Formula & Symmetry & System & measured & Functional & Remark & Result \\
\hline
trigonal LaAl$_{2}$Si$_{2}$ & P$\bar{3}$m1 & +3% biaxial strain parallel to (0001) & - & r2SCAN meta-GGA & - & mean atomic volume 22.6 Å^3/atom \\
orthorhombic Ni$_{2}$Al & Cmc2$_{1}$ & - & - & HSE06 hybrid DFT & - & enthalpy of formation -0.31 eV/atom \\
NaAgCaPbCl6 & R3 & - & - & vdW-DF3-opt1 & - & mean atomic volume 26.3 Å^3/atom \\
trigonal AuSnAs & P3m1 & - & - & RPA@r2SCAN & - & enthalpy of formation 0.02 eV/atom \\
Sc2PC & R-3m & on the lattice of Sc2PO & - & optB88-vdW & - & density of electronic states g(E) within roughly 0.2 eV on either side of the Fermi level 0.550 states/eV per atom; mean Fermi velocity ⟨v$_{F}$⟩ 4.857 10⁵ m/s \\
TiCrRu6 & P4/mmm & - & - & DFT-LDA & doubtful: it includes the strain energy of another functional's geometry & enthalpy of formation -0.04 eV/atom \\
Rb2KIrO6 & Fm-3m & - & - & r2SCAN meta-GGA & doubtful & hole effective mass (harmonic mean over directions) 4.165 mₑ \\
tetragonal In$_{2}$BP$_{3}$ & I$\bar{4}$m2 & -3.6% biaxial strain parallel to (001) & - & DFT (PBEsol) & - & E$_{strain}$ 22.72 meV per atom; average in-plane stress (tensile positive) -5.236 GPa \\
chalcopyrite AgGaTe$_{2}$ & - & -2.25% strain along [110], no Poisson relaxation & - & MACE-MPA-0 (machine-learned potential) & without LO-TO splitting & maximum zone-center phonon frequency (no LO-TO splitting) 189 cm⁻¹ \\
rhombohedral KTlI$_{2}$ & R3m & under uniaxial strain of +1.5% in the [11$\bar{2}$0] direction & - & PET-OMat-S (machine-learned potential) & without LO-TO splitting & maximum zone-center phonon frequency (no LO-TO splitting) 99 cm⁻¹ \\
rhombohedral Ga$_{2}$Al$_{5}$P$_{4}$Bi$_{3}$ & R3m & - & - & PET-MAD-S 1.6 (machine-learned potential) & - & wavenumber of the lowest-lying optical phonon at the Brillouin zone centre (negative if imaginary) 26.88 cm⁻¹ \\
tetragonal NbVF$_{6}$ & I4/mmm & - & - & r2SCAN meta-GGA & - & enthalpy of formation -3.19 eV/atom \\
monoclinic BaAs$_{2}$Bi & C2/m & - & - & MACE-MPA-0 (machine-learned potential) & - & enthalpy of formation -0.52 eV/atom \\
orthorhombic CaPd$_{2}$AsP$_{3}$ & Imm2 & - & - & DFT (PBEsol) & - & elastic-constant Debye temperature T$_{D}$ 250.3 K \\
ZrNi6Al & P4/mmm & - & - & r2SCAN+SOC & - & mean atomic volume 11.9 Å^3/atom \\
monoclinic CsRbLi$_{4}$I$_{6}$ & C2/m & - & - & DD-RSH-CAM & - & calculated E$_{g}$ (direct) 5.919 eV \\
cubic ScAgCuIn & F$\bar{4}$3m & +2% biaxial strain parallel to (001) & - & DFT-LDA & - & density of electronic states g(E) within roughly 0.2 eV on either side of the Fermi level 0.397 states/eV per atom; mean Fermi velocity ⟨v$_{F}$⟩ 5.848 10⁵ m/s \\
tetragonal Co$_{2}$IrSi$_{3}$ & P4/mmm & - & - & LAK & - & density of electronic states g(E) within roughly 0.2 eV on either side of the Fermi level 0.612 states/eV per atom \\
Ag2ZnGeS2Te2 & Fmm2 & - & - & r2SCAN+SOC & doubtful: it includes the strain energy of another functional's geometry & enthalpy of formation -0.28 eV/atom \\
monoclinic CdAlSiN$_{3}$ & P2$_{1}$ & -3% biaxial strain parallel to (100) & - & HSE06 hybrid DFT & - & calculated VBM–CBM gap 3.35 eV \\
tetragonal AuGaSe$_{2}$ & P4$_{2}$/m & +2% biaxial strain parallel to (110) & - & HSE06 hybrid DFT & without LO-TO splitting & maximum zone-center phonon frequency (no LO-TO splitting) 285 cm⁻¹ \\
Pd3TeS3Se2 & Cm & - & - & OFR2 & doubtful: the average over energy may be far from the value at the Fermi level itself, and can even change the other way & density of electronic states g(E) within roughly 0.2 eV on either side of the Fermi level 0.392 states/eV per atom \\
monoclinic In$_{2}$O$_{3}$ & C2/m & under uniaxial strain of +3% in the [100] direction & unstrained In2O3 (cubic bixbyite, Ia-3): highest zone-centre phonon = 628 cm⁻¹ (powder, 300 K, Raman scattering) & HSE06 hybrid DFT & without LO-TO splitting & maximum zone-center phonon frequency (no LO-TO splitting) 655 cm⁻¹ \\
monoclinic MoWOF$_{8}$ & Cm & - & - & vdW-DF-C09 & - & magnetic moment 0.18 μB per atom \\
orthorhombic Ru$_{2}$RhAl$_{3}$ & Cmmm & - & - & r2SCAN meta-GGA & - & crystal density 8.078 g/cc; mean nearest-neighbour (NN) spacing 2.570 Å; a-axis lattice constant 4.216 Å; b 12.64 Å; cell length c 2.977 Å; average distance from the Rh site to its 14 nearest neighbors 2.754 Å \\
tetragonal GaAl$_{2}$N$_{3}$ & I$\bar{4}$m2 & under uniaxial strain of +0.8% in the [100] direction & - & DFT (PBEsol) & - & E$_{strain}$ 0.609 meV per atom; tension-positive uniaxial stress 2.336 GPa \\
ZrRuAuZn & Pmmm & - & - & r2SCAN+rVV10 & - & mean atomic volume 16.1 Å^3/atom \\
Ca3Al2As4 & C2/c & - & - & PET-OMat-S (machine-learned potential) & - & mean atomic volume 24.6 Å^3/atom \\
orthorhombic CsRbLi$_{2}$Cl$_{4}$ & Amm2 & - & - & MS1 & doubtful & hole effective mass (harmonic mean over directions) 1.804 mₑ \\
tetragonal KLiGa$_{2}$S$_{4}$ & I$\bar{4}$ & - & - & DFT (PBEsol) & without LO-TO splitting & maximum zone-center phonon frequency (no LO-TO splitting) 365 cm⁻¹ \\
rhombohedral Ga$_{3}$B$_{4}$P$_{7}$ & R3m & - & - & DFT (PBEsol) & without LO-TO splitting & maximum zone-center phonon frequency (no LO-TO splitting) 750 cm⁻¹ \\
trigonal AsSeCl & P3m1 & under 4 GPa pressure & - & rVV10 & - & wavenumber of the lowest-lying optical phonon at the Brillouin zone centre (negative if imaginary) 119.2 cm⁻¹ \\